DFT results

With r²SCAN, we obtain for SnSb (P6/mmm) (at 6 GPa) a theoretical VBM–CBM gap of 0.0 eV. Experiment gives SnSb (alloy, R-3m) at ambient pressure a band gap of 0 eV (metallic, no gap). With vdW-DF-cx, we obtain for SnO2 (P42/nmc) a theoretical VBM–CBM gap of 0.9 eV. Measurements on SnO2 (phase not stated) find a band gap of 3.5 eV (before swift heavy ion irradiation). Calculations on orthorhombic In<sub>2</sub>ScN<sub>3</sub> (Cmc2<sub>1</sub>) with r²SCAN yield a theoretical VBM–CBM gap of 1.8 eV. With HSE06, we obtain for Cu2FeGeSe4 (I-42m) a theoretical VBM–CBM gap of 1.1 eV. Calculations on Bi2ScAlO6 (P4/mmm) (at 8 GPa) with PBE yield a theoretical VBM–CBM gap of 1.0 eV. Calculations on GaAlN2 (Pmn21) with mBJ yield a theoretical VBM–CBM gap of 4.0 eV. With HSE06@PBE, we obtain for trigonal CdHgS<sub>2</sub> (P3m1) (-1.2% (10-10) biaxial strain) a theoretical VBM–CBM gap of 1.2 eV. With r²SCAN, we obtain for tetragonal Al<sub>3</sub>As<sub>2</sub>Sb (I-4m2) (+1% (001) biaxial strain) a theoretical VBM–CBM gap of 1.5 eV. With AM05, we obtain for Sr2CaTi3O9 (P4/mmm) (at 1.5 GPa) a theoretical VBM–CBM gap of 1.8 eV. With LDA (VWN), we obtain for rhombohedral diantimony tritelluride (R-3m) ((0001) biaxial strain, ε<sub>∥</sub> = -1.5%, ε<sub>⊥</sub> = 0) a theoretical VBM–CBM gap of 0.0 eV. Experiment gives unstrained Sb2Te3 (R-3m) a band gap of 0.3 eV (300 K). With PBEsol, we obtain for MgS (P63mc) a theoretical VBM–CBM gap of 3.3 eV. With revPBE, we obtain for orthorhombic BaSrZr<sub>2</sub>O<sub>6</sub> (Imm2) a theoretical VBM–CBM gap of 3.6 eV. Calculations on a nanosheet of MgFeClBr<sub>3</sub> (uniaxial strain of +4% in the sheet plane, transverse to the shortest primitive vector) with PBEsol yield a theoretical VBM–CBM gap of 0.0 eV. Calculations on rhombohedral Sn<sub>4</sub>S<sub>7</sub>Se (R3m) with PBE0@PBE yield a theoretical VBM–CBM gap of 2.5 eV. Calculations on tetragonal BSbO<sub>4</sub> (I-4) with PBEsol yield a theoretical VBM–CBM gap of 2.6 eV. Calculations on orthorhombic Ti<sub>3</sub>CoSi<sub>4</sub> (Pmmm) (P = 16 GPa) with PBEsol yield a theoretical VBM–CBM gap of 0.0 eV. Calculations on a nanosheet of SrBi<sub>2</sub>O<sub>4</sub> (ε<sub>biax</sub> = +1.5% in plane) with HSE06@PBE yield a theoretical VBM–CBM gap of 4.1 eV. With HSEsol, we obtain for rutile (titanium(IV) oxide) (+1.5% (001) biaxial strain) a theoretical VBM–CBM gap of 3.4 eV. Experimentally, unstrained TiO2 (rutile, P42/mnm) has a band gap of 3.05 eV. Calculations on Fe2Pt3 (I4/mmm) (on the lattice of Fe2Ni3) with WC yield a theoretical VBM–CBM gap of 0.0 eV. With HSE06+D3(BJ)-ATM, we obtain for Mg4As2O9 (P-3c1) (P-3c1 order with 50% unlike pairs) a theoretical VBM–CBM gap of 4.9 eV. Calculations on orthorhombic Ga<sub>4</sub>As<sub>3</sub>Sb (Amm2) with revPBE yield a theoretical VBM–CBM gap of 0.0 eV. When GaAs0.75Sb0.25 (alloy, F-43m) is measured, the band gap is 1.08 eV (film, 300 K, photoemission). With PBEsol, we obtain for tetragonal WReO<sub>6</sub> (P4/mmm) (P = 6 GPa) a theoretical VBM–CBM gap of 0.0 eV. Calculations on hexagonal Hf<sub>5</sub>GaSn<sub>3</sub> (P6<sub>3</sub>/mcm) (-1.5% [1-100] uniaxial strain) with r²SCAN yield a theoretical VBM–CBM gap of 0.0 eV. With PBEsol, we obtain for orthorhombic strontium zirconium trioxide (Imma) a theoretical VBM–CBM gap of 3.6 eV.